{"formula": "SnSi₃Ge₄", "sg": "Cm", "xc": "DFT (PBE)", "lattice parameter a [Å]": 7.047, "lattice parameter b [Å]": 4.069, "lattice parameter c [Å]": 26.73}
{"formula": "In₂O₃", "sg": "C2/c", "xc": "DFT (PBEsol)", "lattice parameter a [Å]": 10.08, "lattice parameter b [Å]": 6.579, "lattice parameter c [Å]": 5.893, "density [g/cm^3]": 5.249, "⟨dNN⟩ [Å]": 2.087, "β (conventional cell) [deg]": 116.0, "lab value": "In2O3 (D5_3, Ia-3): density = 7.179 g/cm³"}
{"formula": "Ag₂CdSn", "sg": "P2₁/m", "xc": "DFT (PBE)", "lattice parameter a [Å]": 5.638, "lattice parameter b [Å]": 4.924, "lattice parameter c [Å]": 6.054, "density [g/cm^3]": 8.831, "⟨dNN⟩ [Å]": 2.963, "β (conventional cell) [deg]": 90.67}
{"formula": "ScInN2", "sg": "C2/m", "xc": "DFT (PBEsol)", "lattice parameter a [Å]": 10.68, "lattice parameter b [Å]": 3.231, "lattice parameter c [Å]": 9.109, "density [g/cm^3]": 6.593, "⟨dNN⟩ [Å]": 2.239, "β (conventional cell) [deg]": 115.5}
{"formula": "NiSc", "sg": "P4/mmm", "case": "substitutional Pt impurity at the Ni site, 12.5% Pt-doped, under +3% (001) epitaxial strain", "xc": "DFT (PBEsol)", "lattice parameter a [Å]": 3.218, "lattice parameter c [Å]": 3.058, "mean distance between the dopant and its 14 nearest neighbours [Å]": 2.939, "volume change per atom [%]": 0.937}
{"formula": "InGa₃N₄", "sg": "Amm2", "case": "(010) biaxial strain ε = -0.5% (a {110} plane of the underlying cubic structure)", "xc": "DFT (PBE)", "lattice parameter a [Å]": 3.285, "lattice parameter b [Å]": 6.641, "lattice parameter c [Å]": 9.334}
{"formula": "InAl3As4", "sg": "Amm2", "xc": "r2SCAN meta-GGA", "lattice parameter a [Å]": 4.086, "lattice parameter b [Å]": 8.178, "lattice parameter c [Å]": 11.57, "density [g/cm^3]": 4.257, "⟨dNN⟩ [Å]": 2.476, "mean nearest-neighbour (NN) distance of aluminum for a coordination number of 4 [Å]": 2.475}
{"formula": "W₃MoS₂Se₆", "sg": "Pm", "case": "substitutional Bi impurity at the Se site (site 5 of 6), substituted fraction x = 1/12", "xc": "PBE+D3(BJ)", "lattice parameter a [Å]": 5.621, "lattice parameter b [Å]": 3.249, "lattice parameter c [Å]": 12.90, "mean distance between the dopant and its 3 nearest neighbours [Å]": 2.878, "volume change per atom [%]": 1.996}
{"formula": "Ti₂GaSi", "sg": "Pmc2₁", "xc": "DFT (PBE)", "lattice parameter a [Å]": 3.685, "lattice parameter b [Å]": 5.122, "lattice parameter c [Å]": 6.725, "density [g/cm^3]": 5.063, "⟨dNN⟩ [Å]": 2.542, "minimum interatomic distance [Å]": 2.488}
{"formula": "fcc Pt", "case": "substitutional Mn dopant, substituted fraction x = 1/27", "xc": "DFT (PBEsol)", "lattice parameter a [Å]": 3.910, "mean distance between the dopant and its 12 nearest neighbours [Å]": 2.734, "volume change per atom [%]": -0.467}
{"formula": "roquesite (CuInS₂)", "xc": "DFT (PBEsol)", "lattice parameter a [Å]": 5.481, "lattice parameter c [Å]": 11.02, "lab value": "a = 5.52 Å (298 K)"}
{"formula": "TaWS₄", "sg": "Cm", "xc": "PBE+D3(BJ)", "lattice parameter a [Å]": 11.98, "lattice parameter b [Å]": 3.232, "lattice parameter c [Å]": 5.612, "density [g/cm^3]": 7.629, "⟨dNN⟩ [Å]": 2.422, "β (conventional cell) [deg]": 99.08}
{"formula": "HfSe₂", "sg": "P3̄m1", "case": "substitutional Br impurity at the Se site, doped at 1 in 18, biaxially strained by -3% in the (0001) plane", "xc": "PBE+D3(BJ)", "lattice parameter a [Å]": 3.604, "lattice parameter c [Å]": 6.176, "mean distance between the dopant and its 3 nearest neighbours [Å]": 2.759, "volume change per atom [%]": 0.528}
{"formula": "Cu2O", "sg": "Pn-3m", "xc": "DFT (PBEsol)", "lattice parameter a [Å]": 4.232, "density [g/cm^3]": 6.270, "⟨dNN⟩ [Å]": 1.832, "minimum interatomic distance [Å]": 1.832, "lab value": "a = 4.27 Å (cuprite), density = 6 g/cm³ (293 to 298 K)"}
{"formula": "Ga₂O₃", "sg": "R3m", "xc": "DFT (PBEsol)", "lattice parameter a [Å]": 3.153, "lattice parameter c [Å]": 17.91, "density [g/cm^3]": 6.056, "⟨dNN⟩ [Å]": 1.946, "mean nearest-neighbour (NN) distance of gallium for a coordination number of 5 [Å]": 1.979, "lab value": "Ga2O3 (α, R-3c): density = 6.46 g/cm³"}
{"formula": "Na2Te", "sg": "Pnma", "case": "P substituting for Te, 1 in 8", "xc": "DFT (PBE)", "lattice parameter a [Å]": 7.854, "lattice parameter b [Å]": 4.761, "lattice parameter c [Å]": 9.366, "mean distance between the dopant and its 9 nearest neighbours [Å]": 3.136, "volume change per atom [%]": -2.563}
{"formula": "MnO", "case": "slab model of the (110) surface, slab thickness of about 9 Å", "xc": "DFT (PBE)", "remark": "not the ground state", "lattice parameter a [Å]": 3.144, "lattice parameter b [Å]": 4.447, "⟨dNN⟩ [Å]": 2.131, "thickness between the outermost atoms [Å]": 7.659}
{"formula": "TaNbN₂", "sg": "Pmm2", "xc": "DFT-LDA", "lattice parameter a [Å]": 2.850, "lattice parameter b [Å]": 2.918, "lattice parameter c [Å]": 5.052}
{"formula": "ScPdZn", "sg": "Cmcm", "xc": "DFT (PBEsol)", "lattice parameter a [Å]": 4.261, "lattice parameter b [Å]": 9.009, "lattice parameter c [Å]": 5.213, "density [g/cm^3]": 7.195, "⟨dNN⟩ [Å]": 2.662, "minimum interatomic distance [Å]": 2.606, "lab value": "a = 4.295, b = 9.077, c = 5.279 Å (single crystal, single-crystal X-ray diffraction, on the paper's own axes)"}
{"formula": "orthorhombic NiGe", "sg": "Pnma", "xc": "DFT (PBEsol)", "lattice parameter a [Å]": 5.298, "lattice parameter b [Å]": 3.460, "lattice parameter c [Å]": 5.726, "density [g/cm^3]": 8.312, "⟨dNN⟩ [Å]": 2.324, "minimum interatomic distance [Å]": 2.324, "lab value": "a = 5.4, b = 3.45, c = 5.85 Å (powder, X-ray diffraction, on the paper's own axes)"}
{"formula": "Nb4AsP3", "sg": "C2", "case": "O substituting for P (site 2 of 2), 8.33% O", "xc": "r2SCAN meta-GGA", "lattice parameter a [Å]": 4.734, "lattice parameter b [Å]": 11.49, "lattice parameter c [Å]": 4.732, "mean distance between the dopant and its 6 nearest neighbours [Å]": 2.488, "volume change per atom [%]": -1.573}
{"formula": "W2S3Se", "sg": "P21/m", "xc": "PBE+D3(BJ)", "lattice parameter a [Å]": 5.510, "lattice parameter b [Å]": 3.184, "lattice parameter c [Å]": 12.35, "density [g/cm^3]": 8.325, "⟨dNN⟩ [Å]": 2.427, "β (conventional cell) [deg]": 90.43}
{"formula": "CdSnP₂", "sg": "R3m", "case": "substitutional Sb impurity at the Cd site, substituted fraction x = 1/7", "xc": "DFT (PBEsol)", "lattice parameter a [Å]": 4.149, "lattice parameter c [Å]": 20.81, "mean distance between the dopant and its 4 nearest neighbours [Å]": 2.645, "volume change per atom [%]": 2.104}
{"formula": "BaCr₂As₂", "sg": "I4/mmm", "xc": "DFT (PBEsol)", "remark": "not the ground state", "lattice parameter a [Å]": 3.961, "lattice parameter c [Å]": 13.03, "density [g/cm^3]": 6.354, "⟨dNN⟩ [Å]": 2.602, "minimum interatomic distance [Å]": 2.408, "lab value": "a = 3.95, c = 13.605 Å (ThCr2Si2 type tetragonal, 2 K, powder neutron diffraction)"}
{"formula": "Rb₂Cs₂Se₃S₃", "sg": "Cm", "xc": "DFT (PBE)", "lattice parameter a [Å]": 10.96, "lattice parameter b [Å]": 7.953, "lattice parameter c [Å]": 8.279, "density [g/cm^3]": 3.542, "⟨dNN⟩ [Å]": 2.739, "β (conventional cell) [deg]": 90.10}
{"formula": "LaAlO₃", "sg": "I4/mcm", "xc": "DFT (PBEsol)", "lattice parameter a [Å]": 5.335, "lattice parameter c [Å]": 7.602}
{"formula": "PtNiAl3", "sg": "P3m1", "xc": "DFT (PBE)", "lattice parameter a [Å]": 4.149, "lattice parameter c [Å]": 5.093, "density [g/cm^3]": 7.320, "⟨dNN⟩ [Å]": 2.491, "minimum interatomic distance [Å]": 2.463}
{"formula": "Li2SnN2", "sg": "P-3m1", "xc": "DFT (PBEsol)", "lattice parameter a [Å]": 3.257, "lattice parameter c [Å]": 5.441}
{"formula": "Li₂ZrTeO₆", "sg": "R3", "case": "substitutional Mn impurity at the Li site (site 2 of 2), substituted fraction x = 1/8", "xc": "DFT (PBE)", "lattice parameter a [Å]": 5.273, "lattice parameter c [Å]": 14.11, "mean distance between the dopant and its 3 nearest neighbours [Å]": 2.054, "volume change per atom [%]": 2.530}
{"formula": "RuS₂", "sg": "Pnnm", "xc": "r2SCAN meta-GGA", "lattice parameter a [Å]": 4.564, "lattice parameter b [Å]": 5.648, "lattice parameter c [Å]": 3.579, "density [g/cm^3]": 5.947, "⟨dNN⟩ [Å]": 2.270, "minimum interatomic distance [Å]": 2.235, "lab value": "RuS2 (laurite, Pa-3): density = 6.22 g/cm³ (from X-ray cell)"}
{"formula": "Cu₂Sb", "sg": "P4/nmm", "case": "substitutional Pb impurity at the Sb site, substituted fraction x = 1/8", "xc": "r2SCAN meta-GGA", "lattice parameter a [Å]": 4.007, "lattice parameter c [Å]": 6.078, "mean distance between the dopant and its 9 nearest neighbours [Å]": 2.828, "volume change per atom [%]": 0.696}
{"formula": "CaPbF₄", "sg": "R3̄m", "case": "substitutional In impurity at the Pb site, -1% (0001) biaxial strain ({111} of the parent cubic lattice), 1 out of 4 replaced", "xc": "DFT (PBEsol)", "lattice parameter a [Å]": 3.971, "lattice parameter c [Å]": 19.62, "mean distance between the dopant and its 8 nearest neighbours [Å]": 2.435, "volume change per atom [%]": -1.150}